Task: estimate the DFT-PBEsol result for a sheet of AlCl3.
Answer: ionization potential 7.9 eV

Q: What does HSE06@PBE give for ordered In0.5Ga0.5AlSe3 (space group #8)?
A: The computed smallest direct gap is 2.093 eV.

Q: What does DFT-PBE give for ordered CdS0.5Se0.5 (space group #166) (remark: without LO-TO splitting)?
A: The highest zone-center phonon frequency is 201 cm⁻¹.

Q: What does PBE+D3(BJ) give for ordered W0.5Mo0.5S0.75Se1.25 (space group #6) ((001)-plane biaxial strain: +2.4%, cell clamped out of plane)?
A: The mean distance to the nearest neighbour is 2.473 Å, the shortest distance from W to its first shell of neighbours is 2.414 Å and the longest distance from W to its first shell of neighbours is 2.554 Å.

Task: estimate the DFT-PBE result for InZnY (space group #74) (uniaxially strained by -1.5% along [010]).
Answer: volume 22 Å³ per atom

Task: estimate the PET-OMAD-S (machine-learned potential) result for Mg6S3SeTe2 (space group #156).
Answer: lowest optical phonon at the zone centre (negative if imaginary) 22.05 cm⁻¹

Q: What does MACE-MPA-0+D3(BJ) (machine-learned potential) give for GeSi2C3 (space group #156)?
A: The volume is 11 Å³ per atom.

Q: What does PBE+D3(BJ) give for MgCdTe2 (space group P-4m2) (+2.4% uniaxial strain along [001]) (remark: without LO-TO splitting)?
A: The highest zone-center phonon frequency is 278 cm⁻¹.

Task: estimate the r2SCAN+D3(BJ) result for a two-dimensional structure of VBiTe3 (keeping the BiSbTe3 lattice).
Answer: largest spin moment on one atom 2.281 μB

In experiments on unstrained Ge2N2O (Cmc21), the volume is 13.68 Å³/atom (diffraction).
Q: What does PET-OMat-S (machine-learned potential) give for Ge2N2O (space group #36) (under biaxial strain of +0.8% in the (001) plane)?
A: The volume is 14 Å³ per atom.

Q: What does r2SCAN+rVV10 give for ordered Ge0.25Sn0.75O (space group #8)?
A: The computed band gap is 1.6 eV.

Q: What does PBE+D3(BJ) give for ZnSiN2 (space group #166)?
A: The computed band gap is 2.4 eV.

Task: estimate the DFT (LDA) result for SiGe2N4 (space group #11) (under biaxial strain of +3% in the (010) plane).
Answer: computed smallest direct gap 2.301 eV

Experiment gives unstrained GeO2 (P42/mnm) a bulk modulus of 259 GPa (single crystal, ultrasonics).
Q: What does DFT-PBEsol give for argutite (GeO2) (keeping the VO2 lattice)?
A: The bulk modulus is 192 GPa.

Task: estimate the revTPSS result for Ge3Si11 (space group #160) (uniaxially strained by +0.5% along [0001]).
Answer: energy relative to the unstrained cell 0.263 meV/atom and uniaxial stress, positive in tension 0.847 GPa

In the lab, RbI (Fm-3m) shows an electronic permittivity of 2.59 and a refractive index of 1.62 (at 1550 nm).
Task: estimate the DFT-PBE result for rock salt RbI (space group #225).
Answer: mean electronic relative permittivity 2.715, long-wavelength refractive index (mean over directions) 1.648 and birefringence (extraordinary less ordinary index) 0.000

Q: What does DFT-PBE give for Ti2V2Si3Ni (space group #6)?
A: The formation energy is -0.5 eV per atom.

Q: What does DFT-PBE give for Ag2PbSnSe4 (space group I-4)?
A: The formation energy is -0.3 eV per atom.

Task: estimate the DFT-PBEsol result for InAlO3 (space group R3c).
Answer: volume 10 Å³ per atom

Q: What does RPBE give for Nb3CS2 (space group #164)?
A: The density of states within about 0.4 eV of the Fermi level is 0.705 states/eV per atom.

Q: What does DFT-PBE give for BaFe2HfO6 (space group R3) (-2% biaxial strain in the (10-10) plane)?
A: The largest spin moment on one atom is 3.713 μB, the energy relative to the unstrained cell is 6.958 meV/atom and the mean in-plane stress, positive in tension is -4.358 GPa.

In the lab, unstrained In2ZnSe4 (I-4) shows a band gap of 1.82 eV.
Task: estimate the GLLB-SC result for defect chalcopyrite In2ZnSe4 (under biaxial strain of +2.25% in the (001) plane).
Answer: computed band gap 2.0 eV

Q: What does HSE06@PBE give for ordered CdS0.125Se0.875 (space group #6)?
A: The computed smallest direct gap is 1.509 eV.

Task: estimate the DFT (r2SCAN) result for a sheet of TaSbBr.
Answer: lowest optical phonon at the zone centre (negative if imaginary) 76.88 cm⁻¹

Q: What does PET-MAD-S 1.6 (machine-learned potential) give for Sn2InCuP4 (space group #82)?
A: The lowest optical phonon at the zone centre (negative if imaginary) is 80.89 cm⁻¹.

Task: estimate the PET-OMat-S (machine-learned potential) result for ZnSnBr6 (space group R-3).
Answer: lowest optical phonon at the zone centre (negative if imaginary) 19.49 cm⁻¹

Q: What does DFT (r2SCAN) give for ordered Mg0.6Zn0.4S0.6Se0.4 (space group #8)?
A: The mean distance from the Mg site to its 4 nearest neighbours is 2.489 Å.

Q: What does DFT (LDA) give for Ge2V2Te5 (space group #164) (keeping the Ge2Sb2Te5 lattice) (remark: doubtful)?
A: The density of states within about 0.2 eV of the Fermi level is 0.676 states/eV per atom.

Experiment gives MgSiN2 (wurtzite-derived orthorhombic, Pna21) a highest zone-centre phonon of 1026 cm⁻¹ (powder, Raman).
Q: What does DFT-PBEsol give for MgSiN2 (space group #156) (remark: without LO-TO splitting)?
A: The highest zone-center phonon frequency is 1039 cm⁻¹.

Task: estimate the DFT-PBE result for wurtzite AlP.
Answer: mean electron effective mass 0.33 electron masses

Q: What does DFT (r2SCAN) give for ordered W0.375Mo0.625N (space group #187) (external pressure of 10 GPa)?
A: The computed band gap is 0.0 eV.

Task: estimate the DFT-PBEsol result for CuCo (space group #166).
Answer: density of states within about 0.2 eV of the Fermi level 0.981 states/eV per atom, mean Fermi velocity 3.419 10⁵ m/s, spin polarisation near the Fermi level -64.80 %, largest spin moment on one atom 1.541 μB and energy relative to the Cmmm structure -55.95 meV/atom